Relaxed structures from a DFT study of Fe on Bi's site in Bi2Te3 (R-3m)

They can include metastable forms and reference structures, such as a clean host or a free molecule. Learned potentials proposed many of the starting structures, and made any amorphous part.

A periodic cell (Bi19FeTe30, charge -1, atomic moments summing to 3.7 μB), relaxed in r2SCAN+rVV10 with forces of up to 0.14 eV/Å left:
50
Lattice="-10.9873 3.8061 0 -2.1975 6.3435 -10.4599 -2.1975 -8.8809 -10.4599" pbc="T T T"
Bi -8.76 0.042 -18.883
Bi -13.187 0.002 -18.846
Te -10.982 -1.274 -17.126
Te -6.603 -1.288 -17.129
Te -13.187 2.526 -17.127
Te -13.167 -2.499 -14.252
Te -8.763 -2.485 -14.254
Te -4.361 -2.48 -14.272
Te -6.572 1.33 -14.258
Te -10.923 1.308 -14.217
Te -13.179 5.118 -14.233
Te -8.805 5.09 -14.233
Bi -10.976 -3.791 -12.506
Bi -6.57 -3.788 -12.518
Bi -13.148 0.012 -12.519
Bi -8.744 0.017 -12.495
Bi -4.401 0.018 -12.497
Bi -6.618 3.837 -12.487
Bi -13.201 7.638 -12.49
Bi -11.036 3.812 -12.43
Te -2.204 -8.873 -10.457
Te -8.787 -5.074 -10.473
Te -10.981 -1.265 -10.488
Te -4.396 -4.896 -10.381
Te -6.43 -1.374 -10.37
Te -2.289 -1.296 -10.392
Te -4.405 2.533 -10.44
Te -8.785 2.552 -10.444
Te -6.592 6.346 -10.45
Te -10.985 6.353 -10.437
Fe -4.451 -2.58 -8.527
Bi -2.201 -6.305 -8.418
Bi -8.74 -2.558 -8.416
Bi -6.602 1.19 -8.388
Bi -2.245 1.2 -8.398
Bi -11.053 1.254 -8.406
Bi -8.788 5.058 -8.381
Bi -4.397 5.053 -8.383
Te -6.402 -3.718 -6.891
Te -2.455 -3.693 -6.92
Te -4.423 -0.321 -6.88
Te -8.835 -0.059 -6.652
Te -2.219 3.755 -6.652
Te -6.601 3.737 -6.641
Te -11.014 3.755 -6.645
Te -2.194 -1.205 -3.775
Te -8.776 2.565 -3.789
Te -4.368 2.554 -3.812
Bi -6.592 1.264 -2.046
Bi -2.195 1.314 -2.031

A periodic cell (Bi19FeTe30, charge +1, atomic moments summing to 3.7 μB), relaxed in r2SCAN+rVV10 with forces of up to 0.18 eV/Å left:
50
Lattice="-10.9873 3.8061 0 -2.1975 6.3435 -10.4599 -2.1975 -8.8809 -10.4599" pbc="T T T"
Te -4.404 -2.516 -20.897
Bi -8.759 -0.01 -18.894
Bi -13.17 0.009 -18.845
Te -10.966 -1.256 -17.108
Te -6.592 -1.292 -17.121
Te -13.198 2.542 -17.141
Te -13.164 -2.518 -14.257
Te -8.764 -2.501 -14.276
Te -4.353 -2.478 -14.281
Te -6.574 1.32 -14.252
Te -10.925 1.304 -14.224
Te -13.191 5.123 -14.226
Te -8.813 5.082 -14.22
Bi -6.574 -3.82 -12.563
Bi -8.812 0.021 -12.56
Bi -10.97 -3.803 -12.493
Bi -13.179 -0.024 -12.546
Bi -4.396 0.025 -12.488
Bi -6.593 3.816 -12.483
Bi -10.993 3.85 -12.457
Bi -13.197 7.623 -12.475
Te -8.77 -5.069 -10.474
Te -10.972 -1.264 -10.48
Te -4.395 -4.923 -10.409
Te -8.789 2.546 -10.42
Te -4.407 2.529 -10.425
Te -10.994 6.339 -10.42
Te -6.595 6.34 -10.422
Te -6.321 -1.434 -10.261
Te -2.378 -1.339 -10.307
Fe -4.422 -2.505 -8.661
Bi -2.223 -6.353 -8.483
Bi -8.763 -2.53 -8.403
Bi -6.605 1.231 -8.353
Bi -11.026 1.297 -8.429
Bi -4.392 5.046 -8.354
Bi -8.78 5.065 -8.356
Bi -2.229 1.239 -8.347
Te -6.306 -3.666 -6.965
Te -2.603 -3.601 -7.047
Te -4.428 -0.325 -6.859
Te -8.856 -0.045 -6.638
Te -6.6 3.74 -6.609
Te -11.013 3.759 -6.625
Te -2.194 3.774 -6.626
Te -2.191 -1.248 -3.788
Te -4.381 2.532 -3.82
Te -8.777 2.556 -3.766
Bi -2.196 1.281 -2.057
Bi -6.598 1.283 -2.007

A periodic cell (Bi19FeTe30, charge +3, atomic moments summing to 3.7 μB), relaxed in r2SCAN+rVV10:
50
Lattice="-10.9873 3.8061 0 -2.1975 6.3435 -10.4599 -2.1975 -8.8809 -10.4599" pbc="T T T"
Te -4.402 -2.525 -20.901
Bi -8.718 -0.051 -18.9
Bi -13.147 -0.006 -18.838
Te -10.931 -1.252 -17.107
Te -6.563 -1.291 -17.116
Te -13.169 2.522 -17.141
Te -13.176 -2.519 -14.268
Te -8.772 -2.515 -14.277
Te -4.366 -2.491 -14.311
Te -10.936 1.299 -14.271
Te -6.57 1.326 -14.265
Te -13.203 5.116 -14.247
Te -8.837 5.085 -14.21
Bi -6.574 -3.817 -12.575
Bi -13.191 -0.02 -12.604
Bi -8.822 0.019 -12.592
Bi -10.99 -3.795 -12.483
Bi -4.409 0.007 -12.517
Bi -6.61 3.795 -12.471
Bi -11.006 3.861 -12.513
Bi -13.225 7.62 -12.48
Te -8.769 -5.07 -10.471
Te -10.952 -1.241 -10.467
Te -4.37 -4.92 -10.398
Te -8.798 2.548 -10.411
Te -4.423 2.518 -10.431
Te -11.033 6.31 -10.432
Te -6.602 6.363 -10.411
Te -6.368 -1.406 -10.308
Te -2.421 -1.37 -10.254
Fe -4.383 -2.506 -8.682
Bi -2.189 -6.353 -8.47
Bi -8.748 -2.511 -8.413
Bi -6.604 1.231 -8.359
Bi -11.021 1.296 -8.389
Bi -2.219 1.245 -8.318
Bi -8.775 5.044 -8.327
Bi -4.367 5.04 -8.344
Te -6.24 -3.603 -7.006
Te -2.528 -3.648 -6.973
Te -4.439 -0.302 -6.809
Te -8.853 -0.038 -6.626
Te -6.586 3.743 -6.608
Te -11.011 3.773 -6.602
Te -2.172 3.774 -6.616
Te -2.238 -1.223 -3.776
Te -4.416 2.519 -3.823
Te -8.803 2.566 -3.766
Bi -6.622 1.313 -1.994
Bi -2.215 1.291 -2.049

A periodic cell (Bi19FeTe30, charge +3, atomic moments summing to 2.4 μB), relaxed in r2SCAN+rVV10 with forces of up to 0.10 eV/Å left:
50
Lattice="-10.9873 3.8061 0 -2.1975 6.3435 -10.4599 -2.1975 -8.8809 -10.4599" pbc="T T T"
Te -4.406 -2.527 -20.895
Bi -8.723 -0.043 -18.886
Bi -13.144 0.004 -18.828
Te -6.573 -1.302 -17.106
Te -10.931 -1.245 -17.101
Te -13.168 2.529 -17.134
Te -8.763 -2.524 -14.269
Te -4.356 -2.491 -14.317
Te -6.575 1.335 -14.252
Te -13.176 -2.515 -14.249
Te -10.927 1.3 -14.24
Te -13.206 5.127 -14.249
Te -8.844 5.077 -14.203
Bi -6.566 -3.818 -12.584
Bi -13.184 -0.011 -12.595
Bi -8.821 0.006 -12.575
Bi -10.984 -3.811 -12.476
Bi -4.416 0.02 -12.523
Bi -6.618 3.798 -12.457
Bi -11.006 3.883 -12.515
Bi -13.201 7.624 -12.462
Te -8.758 -5.077 -10.468
Te -10.955 -1.252 -10.46
Te -4.416 2.52 -10.431
Te -8.806 2.562 -10.412
Te -11.021 6.311 -10.42
Te -6.6 6.362 -10.402
Te -4.365 -4.851 -10.318
Te -6.35 -1.415 -10.302
Te -2.445 -1.365 -10.245
Fe -4.382 -2.504 -8.738
Bi -2.195 -6.359 -8.451
Bi -8.765 -2.494 -8.415
Bi -6.635 1.239 -8.396
Bi -11.028 1.299 -8.393
Bi -2.205 1.247 -8.338
Bi -8.776 5.049 -8.317
Bi -4.371 5.04 -8.342
Te -6.204 -3.566 -7.042
Te -2.57 -3.638 -7.011
Te -4.457 -0.406 -6.916
Te -8.867 -0.031 -6.642
Te -6.585 3.72 -6.612
Te -11.017 3.764 -6.601
Te -2.177 3.769 -6.608
Te -2.216 -1.234 -3.771
Te -4.407 2.517 -3.828
Te -8.792 2.562 -3.76
Bi -2.22 1.254 -2.069
Bi -6.615 1.314 -1.99

A periodic cell (Bi19FeTe30, charge -3, atomic moments summing to 2.2 μB), relaxed in r2SCAN+rVV10:
50
Lattice="-10.9873 3.8061 0 -2.1975 6.3435 -10.4599 -2.1975 -8.8809 -10.4599" pbc="T T T"
Bi -13.181 0.003 -18.89
Bi -8.738 0.029 -18.891
Te -10.981 -1.275 -17.173
Te -13.175 2.518 -17.161
Te -6.601 -1.3 -17.129
Te -13.155 -2.464 -14.258
Te -8.753 -2.472 -14.252
Te -4.372 -2.48 -14.29
Te -6.562 1.337 -14.27
Te -10.964 1.327 -14.245
Te -13.162 5.145 -14.234
Te -8.832 5.1 -14.223
Bi -10.982 -3.768 -12.527
Bi -6.559 -3.792 -12.488
Bi -13.155 0.048 -12.513
Bi -8.722 0.009 -12.488
Bi -4.373 0.011 -12.534
Bi -6.649 3.83 -12.493
Bi -13.217 7.654 -12.518
Bi -11.048 3.746 -12.421
Te -13.183 -5.051 -10.48
Te -8.779 -5.063 -10.482
Te -6.572 -1.263 -10.524
Te -10.985 -1.242 -10.491
Te -4.405 2.546 -10.466
Te -8.806 2.555 -10.462
Te -6.589 6.352 -10.487
Te -2.255 -1.259 -10.436
Te -11.021 6.373 -10.449
Te -4.385 -4.801 -10.32
Bi -2.176 -6.308 -8.38
Bi -8.715 -2.556 -8.432
Bi -11.054 1.246 -8.373
Bi -6.573 1.177 -8.379
Bi -2.263 1.203 -8.363
Bi -8.793 5.072 -8.422
Bi -4.385 5.053 -8.425
Fe -4.365 -2.816 -8.132
Te -4.417 -0.464 -6.952
Te -6.477 -3.802 -6.831
Te -2.328 -3.787 -6.747
Te -8.809 -0.046 -6.674
Te -11.014 3.774 -6.668
Te -6.606 3.75 -6.686
Te -2.222 3.765 -6.67
Te -2.216 -1.133 -3.764
Te -8.773 2.591 -3.803
Te -4.379 2.564 -3.798
Bi -6.646 1.238 -2.04
Bi -2.205 1.34 -2.025

A periodic cell (Bi19FeTe30, charge -2, atomic moments summing to 2.9 μB), relaxed in r2SCAN+rVV10 with forces of up to 0.17 eV/Å left:
50
Lattice="-10.9873 3.8061 0 -2.1975 6.3435 -10.4599 -2.1975 -8.8809 -10.4599" pbc="T T T"
Bi -13.186 -0.006 -18.864
Bi -8.75 0.038 -18.88
Te -10.984 -1.289 -17.147
Te -6.592 -1.286 -17.126
Te -13.181 2.521 -17.142
Te -13.145 -2.479 -14.253
Te -4.357 -2.489 -14.272
Te -6.563 1.318 -14.256
Te -8.754 -2.485 -14.237
Te -10.909 1.298 -14.221
Te -13.184 5.136 -14.245
Te -8.819 5.092 -14.227
Bi -10.979 -3.783 -12.502
Bi -6.552 -3.796 -12.498
Bi -13.148 0.027 -12.508
Bi -8.718 -0.003 -12.477
Bi -4.383 0.017 -12.51
Bi -6.64 3.838 -12.497
Bi -13.213 7.654 -12.509
Bi -11.06 3.772 -12.432
Te -8.778 -5.074 -10.472
Te -10.971 -1.26 -10.482
Te -4.409 2.534 -10.456
Te -8.804 2.562 -10.466
Te -6.582 6.345 -10.473
Te -10.994 6.356 -10.454
Te -4.39 -4.882 -10.367
Te -6.448 -1.352 -10.386
Te -2.266 -1.286 -10.401
Bi -2.187 -6.284 -8.393
Bi -8.715 -2.561 -8.406
Fe -4.473 -2.612 -8.445
Bi -6.589 1.196 -8.383
Bi -2.267 1.197 -8.392
Bi -11.062 1.256 -8.389
Bi -8.801 5.06 -8.41
Bi -4.391 5.058 -8.394
Te -2.438 -3.706 -6.882
Te -4.428 -0.347 -6.909
Te -6.442 -3.784 -6.839
Te -8.826 -0.059 -6.661
Te -11.027 3.762 -6.653
Te -6.607 3.753 -6.659
Te -2.221 3.752 -6.664
Te -2.203 -1.173 -3.767
Te -8.773 2.576 -3.796
Te -4.369 2.563 -3.807
Bi -6.611 1.254 -2.045
Bi -2.198 1.344 -2.028
Te -0.005 0.004 -0.012

A periodic cell (Bi19FeTe30, atomic moments summing to 3 μB), relaxed in r2SCAN+rVV10:
50
Lattice="-10.9873 3.8061 0 -2.1975 6.3435 -10.4599 -2.1975 -8.8809 -10.4599" pbc="T T T"
Bi -8.747 -0.005 -18.938
Bi -13.175 0.017 -18.839
Te -13.205 2.532 -17.152
Te -10.957 -1.255 -17.131
Te -6.602 -1.282 -17.149
Te -13.166 -2.499 -14.276
Te -8.758 -2.498 -14.263
Te -4.357 -2.484 -14.268
Te -10.926 1.289 -14.196
Te -6.566 1.292 -14.244
Te -13.171 5.097 -14.216
Te -8.818 5.084 -14.206
Bi -10.985 -3.797 -12.51
Bi -6.56 -3.82 -12.543
Bi -13.18 -0.031 -12.533
Bi -8.792 0.015 -12.541
Bi -4.394 -0.008 -12.456
Bi -6.579 3.796 -12.502
Bi -10.957 3.864 -12.471
Bi -13.217 7.622 -12.522
Te -8.789 -5.067 -10.484
Te -4.397 -5.103 -10.535
Te -10.969 -1.27 -10.486
Te -2.207 6.346 -10.457
Te -8.789 2.543 -10.421
Te -4.409 2.523 -10.433
Te -11.008 6.331 -10.433
Te -6.597 6.335 -10.44
Te -6.341 -1.426 -10.262
Te -2.447 -1.39 -10.219
Bi -2.22 -6.337 -8.49
Fe -4.395 -2.342 -8.528
Bi -8.726 -2.518 -8.396
Bi -11.055 1.271 -8.412
Bi -8.808 5.056 -8.387
Bi -4.398 5.055 -8.369
Bi -6.599 1.231 -8.344
Bi -2.234 1.243 -8.334
Te -6.231 -3.635 -7.029
Te -2.574 -3.643 -7.021
Te -4.421 -0.173 -6.736
Te -8.849 -0.061 -6.629
Te -11.017 3.746 -6.63
Te -6.62 3.762 -6.635
Te -2.204 3.793 -6.63
Te -2.194 -1.287 -3.818
Te -4.398 2.543 -3.813
Te -8.774 2.561 -3.785
Bi -6.605 1.306 -2.003
Bi -2.202 1.31 -2.038

A periodic cell (Bi19FeTe30, atomic moments summing to 4.4 μB), relaxed in r2SCAN+rVV10 with forces of up to 0.10 eV/Å left:
50
Lattice="-10.9873 3.8061 0 -2.1975 6.3435 -10.4599 -2.1975 -8.8809 -10.4599" pbc="T T T"
Bi -13.178 0.011 -18.85
Bi -8.753 0.009 -18.924
Te -10.973 -1.258 -17.123
Te -6.604 -1.289 -17.138
Te -13.182 2.533 -17.142
Te -13.173 -2.496 -14.266
Te -8.761 -2.496 -14.264
Te -4.356 -2.484 -14.276
Te -10.914 1.29 -14.199
Te -6.571 1.302 -14.243
Te -13.176 5.097 -14.238
Te -8.825 5.071 -14.207
Bi -10.981 -3.794 -12.513
Bi -6.565 -3.81 -12.538
Bi -13.17 -0.014 -12.532
Bi -8.76 -0.003 -12.5
Bi -4.399 0.015 -12.486
Bi -11.006 3.83 -12.454
Bi -6.586 3.818 -12.498
Bi -13.216 7.624 -12.523
Te -8.789 -5.069 -10.485
Te -4.399 -5.054 -10.496
Te -10.983 -1.275 -10.481
Te -8.784 2.544 -10.42
Te -4.404 2.527 -10.436
Te -11.006 6.338 -10.429
Te -6.605 6.337 -10.443
Te -6.383 -1.395 -10.328
Te -2.402 -1.353 -10.27
Bi -2.208 -6.344 -8.464
Bi -8.738 -2.526 -8.421
Fe -4.387 -2.355 -8.445
Bi -6.611 1.233 -8.384
Bi -2.22 1.24 -8.371
Bi -11.045 1.274 -8.405
Bi -8.798 5.068 -8.38
Bi -4.394 5.059 -8.384
Te -6.32 -3.674 -6.964
Te -2.491 -3.691 -6.954
Te -4.42 -0.231 -6.774
Te -8.839 -0.051 -6.647
Te -6.608 3.749 -6.646
Te -11.016 3.756 -6.63
Te -2.206 3.78 -6.643
Te -2.202 -1.266 -3.814
Te -4.386 2.543 -3.817
Te -8.784 2.561 -3.795
Bi -6.605 1.287 -2.03
Bi -2.201 1.322 -2.027
Te -0.009 0.001 -0.003

A periodic cell (Bi19FeTe30, charge +2, atomic moments summing to 3.1 μB), relaxed in r2SCAN+rVV10 with forces of up to 0.16 eV/Å left:
50
Lattice="-10.9873 3.8061 0 -2.1975 6.3435 -10.4599 -2.1975 -8.8809 -10.4599" pbc="T T T"
Te -4.405 -2.517 -20.897
Bi -8.738 -0.013 -18.892
Bi -13.165 0.004 -18.828
Te -10.949 -1.262 -17.113
Te -6.581 -1.297 -17.118
Te -13.19 2.528 -17.137
Te -13.157 -2.514 -14.269
Te -8.766 -2.513 -14.272
Te -4.357 -2.486 -14.297
Te -10.919 1.3 -14.263
Te -6.574 1.323 -14.258
Te -13.193 5.119 -14.242
Te -8.833 5.095 -14.199
Bi -6.564 -3.82 -12.573
Bi -13.18 -0.017 -12.571
Bi -8.815 0.026 -12.567
Bi -10.982 -3.792 -12.481
Bi -4.399 0.015 -12.51
Bi -6.598 3.803 -12.476
Bi -11.009 3.85 -12.499
Bi -13.206 7.612 -12.488
Te -8.771 -5.068 -10.466
Te -10.955 -1.247 -10.462
Te -4.378 -4.929 -10.414
Te -8.794 2.527 -10.414
Te -4.415 2.521 -10.438
Te -11.028 6.317 -10.432
Te -6.596 6.364 -10.418
Te -6.374 -1.417 -10.316
Te -2.396 -1.361 -10.277
Fe -4.403 -2.509 -8.676
Bi -2.209 -6.351 -8.468
Bi -8.754 -2.522 -8.394
Bi -6.605 1.229 -8.372
Bi -11.031 1.292 -8.407
Bi -2.222 1.243 -8.34
Bi -4.376 5.042 -8.348
Bi -8.779 5.061 -8.348
Te -6.282 -3.64 -6.965
Te -2.551 -3.635 -6.966
Te -4.437 -0.326 -6.819
Te -8.848 -0.037 -6.638
Te -6.599 3.737 -6.62
Te -11.013 3.773 -6.62
Te -2.185 3.77 -6.62
Te -2.217 -1.221 -3.782
Te -4.402 2.514 -3.835
Te -8.792 2.571 -3.764
Bi -2.195 1.295 -2.054
Bi -6.602 1.314 -1.994

A periodic cell (Bi19FeTe30, charge +2, atomic moments summing to 4.3 μB), relaxed in r2SCAN+rVV10 with forces of up to 0.26 eV/Å left:
50
Lattice="-10.9873 3.8061 0 -2.1975 6.3435 -10.4599 -2.1975 -8.8809 -10.4599" pbc="T T T"
Te -4.399 -2.522 -20.9
Bi -8.738 -0.053 -18.927
Bi -13.155 0.001 -18.844
Te -10.947 -1.254 -17.107
Te -6.581 -1.289 -17.128
Te -13.171 2.534 -17.143
Te -13.175 -2.517 -14.271
Te -8.77 -2.504 -14.281
Te -4.359 -2.476 -14.298
Te -6.574 1.319 -14.256
Te -10.927 1.302 -14.236
Te -13.196 5.117 -14.241
Te -8.816 5.067 -14.214
Bi -6.576 -3.831 -12.58
Bi -13.191 -0.032 -12.583
Bi -8.816 0.012 -12.567
Bi -10.977 -3.8 -12.5
Bi -4.408 0.013 -12.499
Bi -6.589 3.797 -12.468
Bi -10.97 3.865 -12.488
Bi -13.214 7.612 -12.482
Te -8.771 -5.068 -10.483
Te -10.969 -1.263 -10.482
Te -4.39 -4.986 -10.444
Te -4.413 2.522 -10.417
Te -8.8 2.554 -10.416
Te -11.007 6.331 -10.423
Te -6.599 6.336 -10.412
Te -6.324 -1.427 -10.277
Te -2.464 -1.376 -10.227
Fe -4.399 -2.456 -8.653
Bi -2.206 -6.375 -8.493
Bi -8.752 -2.512 -8.431
Bi -11.033 1.296 -8.403
Bi -4.38 5.037 -8.352
Bi -6.591 1.243 -8.32
Bi -2.231 1.252 -8.3
Bi -8.788 5.048 -8.348
Te -6.207 -3.599 -7.052
Te -2.606 -3.612 -7.036
Te -4.426 -0.232 -6.765
Te -8.859 -0.051 -6.63
Te -11.015 3.755 -6.608
Te -6.596 3.753 -6.604
Te -2.177 3.79 -6.611
Te -2.216 -1.243 -3.78
Te -8.791 2.549 -3.77
Te -4.401 2.526 -3.825
Bi -6.618 1.295 -1.997
Bi -2.21 1.306 -2.045

A periodic cell (Bi19FeTe30, charge +1, atomic moments summing to 3.7 μB), relaxed in r2SCAN+rVV10 with forces of up to 0.25 eV/Å left:
50
Lattice="-10.9873 3.8061 0 -2.1975 6.3435 -10.4599 -2.1975 -8.8809 -10.4599" pbc="T T T"
Bi -8.732 -0.065 -18.957
Bi -13.147 -0.015 -18.856
Te -13.17 2.515 -17.164
Te -10.938 -1.273 -17.119
Te -6.579 -1.313 -17.147
Te -13.145 -2.539 -14.289
Te -8.743 -2.525 -14.284
Te -4.334 -2.502 -14.287
Te -10.895 1.273 -14.214
Te -6.543 1.265 -14.249
Te -8.777 5.044 -14.221
Te -13.148 5.075 -14.236
Bi -6.545 -3.858 -12.568
Bi -13.17 -0.067 -12.566
Bi -8.786 -0.025 -12.552
Bi -10.956 -3.831 -12.516
Bi -4.37 -0.011 -12.477
Bi -10.919 3.844 -12.485
Bi -6.534 3.769 -12.505
Bi -13.183 7.582 -12.523
Te -8.757 -5.093 -10.495
Te -4.381 -5.115 -10.54
Te -10.951 -1.302 -10.486
Te -13.173 10.13 -10.452
Te -8.762 2.52 -10.409
Te -4.377 2.496 -10.429
Te -10.98 6.306 -10.425
Te -6.575 6.293 -10.43
Te -6.281 -1.457 -10.253
Te -2.45 -1.423 -10.203
Bi -2.2 -6.405 -8.516
Fe -4.374 -2.369 -8.52
Bi -8.726 -2.53 -8.426
Bi -11.012 1.267 -8.422
Bi -8.776 5.034 -8.367
Bi -4.37 5.02 -8.36
Bi -6.572 1.221 -8.344
Bi -2.201 1.229 -8.321
Te -6.19 -3.647 -7.049
Te -2.587 -3.646 -7.047
Te -4.397 -0.215 -6.746
Te -8.826 -0.077 -6.638
Te -10.993 3.717 -6.619
Te -6.586 3.729 -6.62
Te -2.169 3.768 -6.623
Te -2.167 -1.327 -3.833
Te -8.75 2.523 -3.783
Te -4.367 2.506 -3.823
Bi -6.578 1.269 -2
Bi -2.175 1.28 -2.05

A periodic cell (Bi19FeTe30, atomic moments summing to 4.4 μB), relaxed in r2SCAN+rVV10 with forces of up to 0.18 eV/Å left:
50
Lattice="-10.9873 3.8061 0 -2.1975 6.3435 -10.4599 -2.1975 -8.8809 -10.4599" pbc="T T T"
Bi -8.745 -0.068 -18.909
Bi -13.172 -0.035 -18.842
Te -10.964 -1.307 -17.118
Te -6.588 -1.344 -17.115
Te -13.166 2.491 -17.124
Te -4.339 -2.513 -14.271
Te -6.567 1.294 -14.255
Te -13.181 5.108 -14.256
Te -8.78 5.084 -14.263
Te -13.151 -2.53 -14.235
Te -8.738 -2.525 -14.239
Te -10.91 1.266 -14.202
Bi -10.962 -3.829 -12.498
Bi -6.557 -3.814 -12.509
Bi -13.146 -0.003 -12.52
Bi -8.748 -0.024 -12.478
Bi -4.376 -0.002 -12.504
Bi -11.026 3.807 -12.451
Bi -6.611 3.803 -12.526
Bi -13.188 7.616 -12.503
Te -8.761 -5.11 -10.466
Te -10.963 -1.308 -10.455
Te -4.402 2.514 -10.46
Te -6.409 -1.405 -10.352
Te -2.227 -1.292 -10.441
Te -8.783 2.526 -10.44
Te -10.977 6.328 -10.444
Te -6.591 6.317 -10.434
Te -13.177 10.136 -10.441
Te -4.375 -4.864 -10.302
Bi -2.197 -6.379 -8.409
Bi -8.75 -2.568 -8.44
Bi -6.599 1.173 -8.41
Bi -2.22 1.177 -8.442
Bi -11.036 1.253 -8.437
Bi -8.782 5.033 -8.372
Bi -4.383 5.001 -8.374
Fe -4.516 -2.715 -8.346
Te -2.444 -3.726 -6.892
Te -4.41 -0.38 -6.913
Te -6.415 -3.786 -6.848
Te -8.833 -0.071 -6.674
Te -11.014 3.737 -6.663
Te -2.201 3.71 -6.656
Te -6.593 3.704 -6.641
Te -2.188 -1.202 -3.775
Te -8.764 2.547 -3.799
Te -4.344 2.535 -3.81
Bi -6.578 1.25 -2.066
Bi -2.181 1.29 -2.025

A periodic cell (Bi19FeTe30, atomic moments summing to 4.4 μB), relaxed in r2SCAN+rVV10 with forces of up to 0.15 eV/Å left:
50
Lattice="-10.9873 3.8061 0 -2.1975 6.3435 -10.4599 -2.1975 -8.8809 -10.4599" pbc="T T T"
Bi -13.183 0.002 -18.863
Bi -8.753 0.018 -18.916
Te -13.178 2.531 -17.156
Te -10.977 -1.258 -17.133
Te -6.605 -1.293 -17.142
Te -13.177 -2.488 -14.264
Te -8.766 -2.486 -14.276
Te -4.363 -2.473 -14.295
Te -6.581 1.331 -14.264
Te -13.195 5.128 -14.265
Te -10.934 1.308 -14.232
Te -8.831 5.084 -14.238
Bi -10.979 -3.788 -12.523
Bi -6.581 -3.78 -12.543
Bi -13.171 0.016 -12.548
Bi -8.756 0.007 -12.504
Bi -4.42 0.028 -12.52
Bi -11.024 3.835 -12.5
Bi -6.605 3.842 -12.506
Bi -13.206 7.635 -12.527
Te -2.206 -8.862 -10.463
Te -8.787 -5.071 -10.494
Te -10.987 -1.262 -10.491
Te -4.41 2.543 -10.463
Te -8.802 2.56 -10.452
Te -6.608 6.353 -10.452
Te -4.399 -4.927 -10.412
Te -6.468 -1.345 -10.425
Te -11.008 6.346 -10.448
Te -2.405 -1.347 -10.299
Bi -2.207 -6.355 -8.464
Bi -8.747 -2.523 -8.455
Fe -4.322 -2.522 -8.474
Bi -6.616 1.221 -8.43
Bi -2.232 1.233 -8.395
Bi -11.043 1.285 -8.435
Bi -8.797 5.071 -8.388
Bi -4.401 5.053 -8.396
Te -6.334 -3.67 -6.969
Te -2.447 -3.7 -6.918
Te -4.434 -0.291 -6.87
Te -8.839 -0.041 -6.682
Te -6.607 3.736 -6.663
Te -2.217 3.774 -6.658
Te -11.021 3.769 -6.649
Te -2.205 -1.201 -3.797
Te -4.383 2.549 -3.823
Te -8.78 2.572 -3.809
Bi -6.606 1.29 -2.046
Bi -2.205 1.337 -2.037

A periodic cell (Bi19FeTe30, charge -1, atomic moments summing to 3.7 μB), relaxed in r2SCAN+rVV10 with forces of up to 0.19 eV/Å left:
50
Lattice="-10.9873 3.8061 0 -2.1975 6.3435 -10.4599 -2.1975 -8.8809 -10.4599" pbc="T T T"
Bi -8.768 0.044 -18.875
Bi -13.196 0.004 -18.849
Te -10.998 -1.268 -17.126
Te -6.619 -1.284 -17.114
Te -13.206 2.539 -17.122
Te -4.376 -2.457 -14.262
Te -6.59 1.354 -14.254
Te -13.172 -2.479 -14.239
Te -8.772 -2.465 -14.242
Te -10.974 1.336 -14.231
Te -8.8 5.138 -14.243
Te -13.197 5.154 -14.245
Bi -10.983 -3.767 -12.492
Bi -6.582 -3.752 -12.499
Bi -13.152 0.048 -12.517
Bi -8.754 0.023 -12.461
Bi -4.414 0.04 -12.498
Bi -6.652 3.852 -12.49
Bi -13.2 7.653 -12.493
Bi -11.056 3.824 -12.448
Te -8.794 -5.048 -10.459
Te -6.55 -1.284 -10.451
Te -10.999 -1.24 -10.472
Te -2.234 -1.236 -10.456
Te -2.217 -8.844 -10.445
Te -8.808 2.577 -10.449
Te -4.421 2.562 -10.447
Te -10.994 6.38 -10.44
Te -6.605 6.379 -10.441
Te -4.416 -4.77 -10.276
Bi -2.217 -6.302 -8.395
Bi -8.765 -2.542 -8.397
Bi -6.614 1.199 -8.406
Bi -2.258 1.203 -8.43
Bi -11.077 1.266 -8.39
Bi -8.8 5.075 -8.379
Bi -4.41 5.059 -8.382
Fe -4.46 -2.757 -8.268
Te -4.436 -0.351 -6.91
Te -6.495 -3.75 -6.805
Te -2.403 -3.717 -6.801
Te -8.846 -0.03 -6.653
Te -11.036 3.781 -6.653
Te -2.23 3.763 -6.662
Te -6.612 3.752 -6.643
Te -2.207 -1.153 -3.76
Te -8.782 2.602 -3.789
Te -4.371 2.587 -3.808
Bi -6.596 1.295 -2.054
Bi -2.205 1.327 -2.038

A periodic cell (Bi19FeTe30, charge -1, atomic moments summing to 3.7 μB), relaxed in r2SCAN+rVV10 with forces of up to 0.10 eV/Å left:
50
Lattice="-10.9873 3.8061 0 -2.1975 6.3435 -10.4599 -2.1975 -8.8809 -10.4599" pbc="T T T"
Te -4.416 -2.528 -20.911
Bi -8.768 0.026 -18.883
Bi -13.203 -0.014 -18.845
Te -10.997 -1.283 -17.127
Te -6.617 -1.289 -17.117
Te -13.203 2.518 -17.138
Te -4.382 -2.478 -14.271
Te -6.584 1.338 -14.253
Te -13.187 -2.49 -14.245
Te -8.776 -2.489 -14.243
Te -10.973 1.318 -14.217
Te -13.187 5.13 -14.225
Te -8.835 5.101 -14.217
Bi -10.995 -3.785 -12.499
Bi -6.582 -3.771 -12.506
Bi -13.164 0.026 -12.52
Bi -8.752 0.011 -12.478
Bi -4.411 0.014 -12.495
Bi -6.641 3.833 -12.494
Bi -13.212 7.633 -12.496
Bi -11.054 3.802 -12.439
Te -8.804 -5.069 -10.467
Te -10.998 -1.256 -10.482
Te -6.549 -1.306 -10.46
Te -8.808 2.554 -10.451
Te -2.298 -1.288 -10.395
Te -4.422 2.536 -10.446
Te -11.005 6.351 -10.436
Te -6.61 6.352 -10.445
Te -4.413 -4.871 -10.343
Bi -2.21 -6.327 -8.414
Fe -4.387 -2.679 -8.367
Bi -8.745 -2.56 -8.408
Bi -11.06 1.248 -8.387
Bi -6.613 1.185 -8.402
Bi -2.254 1.19 -8.407
Bi -8.808 5.058 -8.384
Bi -4.41 5.055 -8.382
Te -6.445 -3.751 -6.86
Te -4.443 -0.304 -6.865
Te -2.389 -3.754 -6.834
Te -8.841 -0.054 -6.654
Te -6.618 3.729 -6.657
Te -2.237 3.751 -6.657
Te -11.031 3.759 -6.646
Te -2.205 -1.185 -3.761
Te -8.793 2.574 -3.785
Te -4.385 2.566 -3.799
Bi -6.607 1.276 -2.045
Bi -2.213 1.318 -2.027
